Within DFT-PBEsol, a two-dimensional crystal of BiSbTe₃ is found to have an electron affinity of 4.4 eV.

Sn3Ge3N8 (space group Pm) (+0.75% biaxial strain in the (100) plane) was studied in DFT-PBE, where its volume equals 15 Å³ per atom.

Ga₄P₂AsSb (space group Cm) was studied in DFT-PBE, where its volume equals 24 Å³ per atom.

TaNbO₅ (space group Pm) was studied in DFT-PBE, where its lattice constant a equals 3.866 Å, its lattice constant b equals 3.882 Å, its lattice constant c equals 6.841 Å, its density equals 5.952 g/cm³, its mean distance to the nearest neighbour equals 1.935 Å and its β of the conventional cell equals 105.9 °.

Na2TaNbO6 (space group R3) (+1.5% biaxial strain in the (0001) plane) was studied in AM05 (remark: doubtful), where its hole mass (harmonic mean over directions) equals 2.829 m_e.

Within PET-OMat-S (machine-learned potential), Sc2InGa2N5 (space group R-3m) is found to have a formation energy of -0.7 eV per atom.

Within DFT (r2SCAN), tetragonal AgI (space group P4/nmm) is found to have a calculated smallest direct gap of 1.628 eV. As measured, AgI (wurtzite, P63mc) has a band gap of 2.8 eV (300 K).

Within r²SCAN+D3(BJ), In3GaSe3S (space group P3m1) (-1% biaxial strain in the (0001) plane) is found to have a strain normal to the (0001) plane of 0.618 %.

Within WC, W₃Mo (space group P2/m) is found to have a density of states within about 0.2 eV of the Fermi level of 0.496 states/eV per atom.

Within PET-OMat-S (machine-learned potential), SrTi₂Si₂ (space group P4mm) is found to have a volume of 27 Å³ per atom.

Within SevenNet-0 (machine-learned potential), LaBiLu₂O₆ (space group P3̄m1) is found to have a shear modulus (Hill average) of 53.16 GPa, a Young's modulus (Hill average) of 141.2 GPa, an elastic constant C11 of 219.0 GPa, an elastic constant C12 of 125.4 GPa, an elastic constant C13 of 89.55 GPa and an elastic constant C33 of 191.4 GPa.

Within DFT (LDA), NiCuIn₂ (space group P2/m) is found to have a density of states within about 0.4 eV of the Fermi level of 0.348 states/eV per atom.

Within MACE-MPA-0 (machine-learned potential), RbTe₂O₆ (space group Fd3̄m) (with the lattice vectors of CsTe₂O₆) is found to have a lowest optical phonon at the zone centre (negative if imaginary) of 38.06 cm⁻¹.

Within PBE+U, CdV₂O₄ (space group I4₁/a) is found to have a volume of 12 Å³ per atom. As measured, CdV2O4 (Fd-3m) has a volume of 11.74 Å³/atom (diffraction).

BaCaTi2O6 (space group Imm2) (+2% biaxial strain in the (001) plane, other dimensions held) was studied in MACE-MPA-0+D3(BJ) (machine-learned potential), where its energy relative to the unstrained cell equals 11.91 meV/atom and its mean in-plane stress, positive in tension equals 5.991 GPa.

CsVF₄ (space group Pmmn) was studied in PBE+U, where its lattice constant a equals 7.919 Å, its lattice constant b equals 7.965 Å and its lattice constant c equals 6.718 Å. In the lab, CsVF4 (Pmmn) shows a = 7.767, b = 7.766, c = 6.574 Å (295 K, on the paper's own axes).

Within DFT-PBEsol, Mn₂SbAs (space group P6̄m2) is found to have a magnetic moment of 1.4 μB per atom.

Within DFT-PBE, Mg3Cd2Zn3O8 (space group P3m1) (+1.5% uniaxial strain along [1-100]) is found to have a hole mass (harmonic mean over directions) of 0.743 m_e, an energy relative to the unstrained cell of 0.903 meV/atom and a uniaxial stress, positive in tension of 1.538 GPa.

Within PBE0, HfTi3O8 (space group Cm) (+2% biaxial strain in the (100) plane) is found to have a calculated smallest direct gap of 4.704 eV.

Pd₂HgAg (space group C2/m) was studied in PET-OMat-S (machine-learned potential) (remark: without LO-TO splitting), where its highest zone-center phonon equals 183 cm⁻¹.

Within EAM (force field), Fe3Ni2 (space group P4/mmm) (-2% biaxial strain in the (001) plane) (remark: doubtful: it relaxed to a cell whose proportions differ from the given one's by over 8%) is found to have an energy relative to the unstrained cell of 3.305 meV/atom and a mean in-plane stress, positive in tension of -2.754 GPa.

Ni₃Sn₂Bi₂ (space group C2/m) (under biaxial strain of +1.5% in the (001) plane) was studied in PET-OMAD-S (machine-learned potential), where its energy relative to the unstrained cell equals 2.983 meV/atom and its mean in-plane stress, positive in tension equals 1.656 GPa.

A two-dimensional crystal of molybdenum disulphide (MoS₂) was studied in DFT-PBEsol, where its electron affinity equals 4.2 eV.

Mo3CrN4 (space group P-6m2) (+1.6% biaxial strain in the (0001) plane) was studied in optB88-vdW, where its density of states within about 0.2 eV of the Fermi level equals 0.540 states/eV per atom.